MACE-MPA-0 (machine-learned potential) run on AlB2-type tungsten diboride finished: volume = 8.8 A^3/atom [experimental value: volume 8.03 Å³/atom (diffraction)]
SevenNet-0+D3(BJ) (machine-learned potential) run on monoclinic BiBa₂SbO₆ finished: volume = 15.9 A^3/atom [experimental value: volume 15.54 Å³/atom (diffraction)]
r2SCAN run on tetragonal Ag₆AuCuSc₄ (I4mm, No. 107) finished: volume = 18.1 A^3/atom
HSE06+D3(BJ) run on Sr3CaS2Cl4 (Pm) finished: volume = 27.5 A^3/atom
SevenNet-l3i5 (machine-learned potential) run on monoclinic Sn₂BaRb₂Se₄ (C2/m, No. 12) finished: volume = 37.0 A^3/atom
r2SCAN run on triclinic SnGeTeS₃ (P1, No. 1) finished: volume = 29.8 A^3/atom
PET-OMat-S (machine-learned potential) run on ReGaSi (P4/nmm) finished: volume = 14.0 A^3/atom
MACE-MPA-0 (machine-learned potential) run on orthorhombic Sn₄Ag (Ccce, No. 68) finished: volume = 26.4 A^3/atom
r2SCAN run on Co4CuNi3P4 (I-42m) finished: volume = 10.8 A^3/atom
SevenNet-l3i5 (machine-learned potential) run on Zr2Ni2GeSb (I-42d) finished: volume = 18.6 A^3/atom
vdW-DF3-opt2 run on CaLa2Zn3 (P4/mmm) finished: volume = 25.1 A^3/atom
PET-OMAD-S (machine-learned potential) run on orthorhombic ordered GaSb₀.₅As₀.₅ (Cmmm, No. 65) finished: volume = 27.0 A^3/atom
PBEsol run on CeAl2Ge2 (P-3m1) finished: volume = 21.1 A^3/atom
PBEsol run on tetragonal SnPb₄S₄Te (I4mm, No. 107) finished: volume = 27.6 A^3/atom
PET-MAD-S 1.6 (machine-learned potential) run on orthorhombic ordered CaZn₀.₇₅Cd₀.₂₅ (Fmmm, No. 69) (remark: doubtful) finished: volume = 25.3 A^3/atom
PBEsol run on tetragonal Ru₅V₄Zr (P4/mmm, No. 123) finished: volume = 13.9 A^3/atom
r2SCAN run on Hf3ZrV4C6N2 (Pm) finished: volume = 10.6 A^3/atom
r2SCAN run on monoclinic Ga₂Ni₈Sb (C2/m, No. 12) finished: volume = 11.7 A^3/atom
rev-vdW-DF2 run on monoclinic TiHfS₃Se (Pm, No. 6) finished: volume = 21.1 A^3/atom
EAM (force field) run on Ti3TaMo8 (Immm) finished: volume = 16.1 A^3/atom
r2SCAN+D3(BJ) run on monoclinic PdPtSe₂S₂ (C2/m, No. 12) finished: volume = 21.0 A^3/atom
PBEsol run on tetragonal Zn₄BeS₅ (I4̄m2, No. 119) finished: volume = 18.1 A^3/atom
PBEsol run on Mg3VRh4 (R-3m) finished: volume = 14.2 A^3/atom
SevenNet-l3i5 (machine-learned potential) run on tetragonal AlAu₈ (I4/mmm, No. 139) finished: volume = 17.7 A^3/atom